Calculated properties

MGGAC gives the AuAl(010) surface in Pnma (8.8 Å thick film) a work function of 4.33 eV. PBEsol predicts that As substituting for Si in EuPt2Si2 in C2/m (1 in 12) has a substitution energy of 0.49 eV. PBEsol+DMFT predicts that the monoclinic cobalt metagermanate(001) surface (7.4 Å thick film) has a calculated band gap of 2.11 eV. HSE03 gives the (010) surface of CaSn2Te3 in Immm (9.4 Å film) a calculated band gap of 0.86 eV. r2SCAN predicts that ZnCdHgS₃ in Cc has a bulk modulus of 65 GPa. r²SCAN+SOC predicts that the MgTiAu₄(110) surface in P4/mmm (7.2 Å thick film) has a density of states within about 0.2 eV of the Fermi level of 0.726 states/eV per atom. PET-OMat-S (machine-learned potential) predicts that a neutral La interstitial in LaAu4AgGa2 in R-3m (32-atom cell, from the pure elements) has a formation energy of 0.87 eV. HSE06 predicts that NiV₂F₁₂ in P1̄ has a calculated band gap of 3.28 eV. LDA gives a Ge substitutional on C (GeC) in Hf₄SiC₂ in P2₁/m (1 in every 8 substituted) (remark: doubtful: it includes the strain energy of another functional's geometry) a substitution energy of 2.50 eV. r²SCAN+SOC predicts that ZrMo₃C₂N₂ in C2/m has a density of states within about 0.2 eV of the Fermi level of 0.228 states/eV per atom. LDA predicts that the neutral Al vacancy (VAl) (next to 4 As) in GaAl₃PAs₃ in P3m1 (32-site supercell, all Δμ = 0 relative to the elemental phases) (remark: doubtful: it includes the strain energy of another functional's geometry) has a formation energy of 3.99 eV. PBEsol gives Al substituting for Cd in CdHg2Zn2S5 in R3m (1 in 4) a substitution energy of -0.54 eV. LDA gives the dipotassium trisulfide(100) surface in Cmc2₁ (10.8 Å thick film) (remark: doubtful: it includes the strain energy of another functional's geometry) a surface energy of 0.38 J/m2. PET-OMat-S (machine-learned potential) gives the iron cyanamide(112̄0) surface in P6₃/mmc (7.6 Å thick film) (remark: not the ground state) a surface energy of 0.33 J/m2. PBEsol gives Sc₂TiZn₃ in P4/mmm a density of states within about 0.2 eV of the Fermi level of 0.968 states/eV per atom. r2SCAN gives MgHfBi in Fmmm (remark: doubtful: the k-mesh, or the interpolation on it, may be too coarse) a lattice constant a of 6.194 Å and a lattice constant b of 6.210 Å. HSE06 predicts that the GeSi₈C(112̄0) surface in R3m (5.6 Å thick film) has a work function of 5.12 eV. PBEsol predicts that the neutral O vacancy (VO) (site 7 of 8) in silicon(IV) oxide in P1 (supercell size: 24 atoms, chemical potential limit: Si-rich) has a formation energy of 1.42 eV. r2SCAN gives the Cd₃S₂Se(101̄0) surface in P6₃mc (10.9 Å thick film) an ionization energy of 5.99 eV. PET-MAD-S 1.6 (machine-learned potential) gives As₄Sb₄TeSe₅ in P2/m (remark: doubtful: it includes the strain energy of another functional's geometry) a formation energy of -0.08 eV/atom. PET-OMat-S+D3(BJ) (machine-learned potential) gives In₆As₅Sb in P4̄m2 an elastic constant C44 of 31.96 GPa, a Poisson's ratio (Hill average) of 0.302 and a Vickers hardness (empirical estimate) of 3.517 GPa. PBEsol gives an I substitutional on Br (IBr) in vacancy-ordered double perovskite cesium hexabromotellurate(IV) in Fm3̄m (1 in every 24 substituted) a substitution energy of 0.38 eV. HISS gives the FeCo₅Ga₆(001) surface in Immm (6.0 Å thick film) a net magnetic moment of 0.94 μB/atom. HSE06 gives a thin (101̄0)-oriented layer of Hf₂Ni₄ZnGa (slab thickness of about 10 Å) a calculated band gap of 0.00 eV. MACE-MPA-0 (machine-learned potential) gives Fe₂CoPdNi₂ in C2/m (remark: without LO-TO splitting) a highest zone-center phonon frequency of 239 cm-1. r²SCAN+rVV10 predicts that a sheet of ZnTeMoO6 in P21212 (2 layers) has a cleavage energy of 0.54 J/m2. PBEsol gives the Ti₅Mn₄Fe(101) surface in P4/mmm (8.6 Å thick film) a density of states within about 0.2 eV of the Fermi level of 0.876 states/eV per atom, a spin polarisation near the Fermi level of -23.18 % and a largest spin moment on one atom of 3.389 μB. LDA predicts that the AgCu₇(110) surface in P4/mmm (9.2 Å thick film) (remark: doubtful: it includes the strain energy of another functional's geometry) has a surface energy of 1.98 J/m2. r2SCAN predicts that the Hf₈Si(100) surface in I4/mmm (9.3 Å thick film) has a calculated band gap of 0.00 eV. BEEF-vdW predicts that the CaMg₂Zn₉(100) surface in C2/m (12.7 Å thick film) has a work function of 4.37 eV. HSE06 gives the Hf₄MoPd(110) surface in P4/mmm (4.7 Å thick film) a work function of 4.05 eV. r²SCAN+D3(BJ) predicts that the barium metastannate(112̄0) surface in R3̄ (11.4 Å thick film) has a calculated smallest direct gap of 3.212 eV. Experimentally, bulk BaSnO3 (cubic perovskite, Pm-3m) has a smallest direct gap of 3.57 eV (single crystal, 300 K, STEM-EELS).